Simulation summary

At the DFT (PBE) level, Zn2SiO4 phase II shows a theoretical band gap of 2.64 eV. Measurements on Zn2SiO4 (willemite, R-3) find a band gap of 5.4 eV.
At the DFT (PBE) level, Ga3PAs2 (P3m1, #156) (with the lattice vectors of Al3PAs2) shows a theoretical smallest direct gap of 0.573 eV.
At the DFT (r2SCAN) level, ordered HfGe0.5Si0.5O4 (I-4m2, #119) (sheared by +4.5% between the [110] and [001] axes) shows a hole mass (harmonic mean over directions) of 2.738 m_e, an energy relative to the unstrained cell of 7.187 meV/atom and a shear stress of 4.564 GPa.
According to DFT (PBEsol), Ti2Ta2Ru5Ni (P4mm, #99) (uniaxial strain ∥ [100]: -2.4%) has a lattice constant c of 14.88 Å, a density of 11.98 g/cm³, a mean distance to the nearest neighbour of 2.609 Å, a shortest distance from Ni to its first shell of neighbours of 2.528 Å, a longest distance from Ni to its first shell of neighbours of 3.139 Å and a mean transverse strain of 0.801 %.
At the vdW-DF-cx level, β-TaRu shows a density of states within about 0.2 eV of the Fermi level of 1.496 states/eV per atom.
At the DFT (r2SCAN) level, HfTi5Si6 (Pmmm) (at 20 GPa) shows a lattice constant a of 3.584 Å, a lattice constant b of 3.949 Å, a lattice constant c of 11.22 Å, a density of 6.130 g/cm³, a mean distance to the nearest neighbour of 2.574 Å and a shortest distance from Ti to its first shell of neighbours of 2.551 Å.
According to BLYP, HfZrCrN3 (P3m1, #156) (remark: doubtful: it includes the strain energy of another functional's geometry) has an energy of formation of -1.44 eV/atom.
At the DFT (PBE) level, a two-dimensional crystal of ordered GaTe0.5Se0.5 (strained +1% along both in-plane axes) shows an energy relative to the unstrained cell of 1.291 meV/atom and a mean in-plane stress, positive in tension of 0.714 N/m.
At the MACE-MPA-0 (machine-learned potential) level, Cu2ZnHfO4 (P-3m1, #164) (remark: without LO-TO splitting) shows a top optical phonon of 689 cm-1.
According to DFT (PBE), La2Ag3Pd3Al4 (Amm2, #38) has a density of 7.260 g/cm³, a mean distance to the nearest neighbour of 2.738 Å, a lattice constant a of 8.918 Å, a lattice constant b of 5.424 Å, a lattice constant c of 9.727 Å and a mean distance from the Pd site to its first shell of neighbours of 2.769 Å.
At the DFT (LDA) level, Ba2MnMoSe6 (I4/m, #87) (remark: not the ground state; doubtful) shows a spin polarisation near the Fermi level of -46.39 % and a largest spin moment on one atom of 3.213 μB.
According to PET-OMat-S+D3(BJ) (machine-learned potential), ordered In0.25Ga0.75Se (P3m1, #156) (uniaxial strain ∥ [11-20]: -0.75%) has an energy relative to the unstrained cell of 0.384 meV/atom and a uniaxial stress, positive in tension of -0.612 GPa.
According to PET-OMat-S (machine-learned potential), Zr6TiN7 (R-3m) (+1.5% biaxial strain in the (0001) plane) has an energy relative to the unstrained cell of 6.428 meV/atom and a mean in-plane stress, positive in tension of 5.753 GPa.
At the CHGNet 0.3.0 (machine-learned potential) level, ordered Ga1.5Al0.5O3 (Cm, #8) (uniaxially strained by +3.6% along [100], zero transverse strain) shows an energy relative to the unstrained cell of 7.690 meV/atom and a uniaxial stress, positive in tension of 6.305 GPa.
At the DFT (PBE) level, GaSb shows a bulk modulus of 45 GPa. In experiments on it, the bulk modulus is 57 GPa.
At the WC level, Fe (Im-3m) (started as bcc) shows a net moment of 1.99 μB/atom. Measurements on Fe (Im-3m) find a saturation moment per atom of 2.22 μB (ground state).
According to DFT (PBEsol), fcc Ru has an elastic constant C44 of 264.2 GPa, a Poisson's ratio (Hill average) of 0.252, a longitudinal speed of sound in a polycrystal of 6.945 km/s, a transverse speed of sound in a polycrystal of 3.999 km/s and an elastic Debye temperature of 556.9 K. In the lab, Ru (P63/mmc) shows a longitudinal speed of sound of 6.75 km/s (single crystal) and a transverse speed of sound of 3.93 km/s (single crystal, 295 K). In the lab, Ru (hcp, P63/mmc) shows a Poisson's ratio of 0.25. In the lab, Ru (hexagonal, P63/mmc) shows a Debye temperature of 600 K.
At the AM05 level, Zr3Co3GeSi2 (P-6, #174) shows a density of states within about 0.2 eV of the Fermi level of 0.749 states/eV per atom.
At the PET-OMat-S (machine-learned potential) level, GaSc3N4 (Pmmm) shows an energy of formation of -1.45 eV/atom.
According to DFT (LDA), Hf2CTe2 (I4/mmm, #139) has a volume of 24.1 Å³/atom.
At the BLYP level, Sc2BiAlO6 (R3) (remark: doubtful: it includes the strain energy of another functional's geometry) shows an energy of formation of -2.81 eV/atom.
According to HSE06@PBE, rosiaite-type SrSb2O6 has a theoretical smallest direct gap of 4.664 eV.
At the PBE0@PBE level, a sheet of TlI (+6% biaxial strain in its plane) shows a theoretical smallest direct gap of 4.425 eV.
At the DFT (PBE) level, PtNi2 (P2_1/m, #11) (non-spin-polarized) shows a lattice constant a of 4.450 Å, a lattice constant b of 2.673 Å, a lattice constant c of 6.354 Å, a density of 13.73 g/cm³ and a mean distance to the nearest neighbour of 2.540 Å.
According to DFT (r2SCAN), rocksalt NaF (Fm-3m, #225) has a theoretical band gap of 6.91 eV. Experiment gives it a band gap of 11.5 eV (approximate value).
According to DFT (PBE), LaEuAl8 (Cmmm, #65) has a net moment of 0.70 μB/atom.
At the MACE-MPA-0 (machine-learned potential) level, ZrNb5 (P2/m, #10) shows a volume of 19.0 Å³/atom.
At the PET-OMat-S (machine-learned potential) level, ordered Ge1.5Si1.5N4 (P-6, #174) shows a volume of 11.6 Å³/atom.
At the DFT (PBE) level, Mg2CdZn3O6 (P3m1, #156) ((0001) biaxial strain, ε = +2%) shows a mean electron mass of 0.21 m_e.
At the DFT (r2SCAN) level, AlPO4 (I-4, #82) shows a lattice constant a of 4.997 Å, a lattice constant c of 7.385 Å, a density of 2.196 g/cm³, a mean distance to the nearest neighbour of 1.562 Å, a shortest distance from P to its first shell of neighbours of 1.527 Å and a longest distance from P to its first shell of neighbours of 1.527 Å. In experiments on it, a = 4.85, c = 6.6 Å (diffraction). In experiments on AlPO4 (trigonal, P3121), the density is 2.566 g/cm³ (293 K).
At the SevenNet-0 (machine-learned potential) level, Y2Hf2O7 pyrochlore shows a volume of 13.2 Å³/atom.
At the DFT (PBE) level, tetragonal perovskite BaTiO3 (uniaxial strain ∥ [001]: -1.2%) shows a volume of 13.4 Å³/atom. Experiment gives unstrained BaTiO3 (P4mm) a volume of 12.85 Å³/atom (diffraction).